Simulation summary

| Formula | Space group | Case | Theory | Result | experimental value |
|---|---|---|---|---|---|
| monoclinic Mo1 Re1 S3 Se1 | Pm | - | rVV10 | formation energy per atom -0.6 eV/atom | - |
| triclinic C2 Co1 Fe1 O6 | P1̄ | - | r2SCAN | theoretical k-mesh bandgap (can be wider than the actual bandgap, values under 0.1 eV given as 0) 0.49 eV | - |
| hexagonal C1 In1 | P6₃mc | lattice fixed to that of InN | r2SCAN | lowest optical-branch frequency at the BZ center (negative for an imaginary mode) 71.56 cm⁻¹ | - |
| CdHgTe2 | P3m1 | -0.5% uniaxial strain along [11-20] | PBEsol | atomic volume 34 Å^3/atom | - |
| hexagonal LiO | P63/mmc | -0.5% uniaxial strain along [11-20] | HSE06@PBE | theoretical smallest direct gap 4.425 eV | unstrained LiO (P63/mmc): optical gap = 3.0 eV (powder, 295 K, UV/Vis diffuse reflectance) |
| Bi2TiAlO6 | Amm2 | -2% uniaxial strain along [010] | PBEsol | magnetic moment per atom 0.0 μB/atom | - |
| monoclinic Fe2 Mn1 | C2/m | uniaxial strain ∥ [001]: +2.4% | LDA | magnetic moment per atom 0.0 μB/atom | - |
| hexagonal Al3 As3 Mn6 Zr1 | P6̄m2 | biaxially strained by +4.5% in the (0001) plane, cell otherwise fixed | PBEsol | average DOS within approximately ±0.4 eV of the Fermi level 0.583 states/eV per atom; spin polarisation near the Fermi level -6.70 %; maximum site-projected spin moment 2.163 μ_B; energy relative to the unstrained structure 59.01 meV atom⁻¹; avg. in-plane stress (+ = tension) 13.79 GPa | - |
| orthorhombic Al1 As3 In2 | Imm2 | lattice fixed to that of In₂GaAs₃ | PET-OMat-S (machine-learned potential) | lowest optical-branch frequency at the BZ center (negative for an imaginary mode) 55.35 cm⁻¹ | - |
| orthorhombic Co1 Mn2 O5 | Amm2 | - | PBE+U | magnetic moment per atom 0.8 μB/atom | - |
| cubic Ag1 Co2 Ni1 | F4̄3m | at 10 GPa | EAM (force field) | atomic volume 12 Å^3/atom | - |
| cubic Li1 N1 Zn1 | P4̄3m | - | AM05 | theoretical bandgap 1.0 eV | Li1 N1 Zn1 (F-43m): band gap = 1.98 eV (photoacoustic spectroscopy) |
| ZnSiN2 | P3m1 | - | vdW-DF-cx | Debye characteristic temperature from elastic data 684.1 K | - |
| LaCu2 | P6/mmm | - | PBE | atomic volume 21 Å^3/atom | volume = 20.81 Å³/atom (diffraction) |
| hexagonal ordered Ba₀.₅Ca₀.₅O | P6̄m2 | - | MACE-MPA-0 (machine-learned potential) | incompressibility 80 GPa | - |
| trigonal Be1 Cd2 S2 Se1 | P3m1 | - | PBE | theoretical bandgap 1.0 eV | - |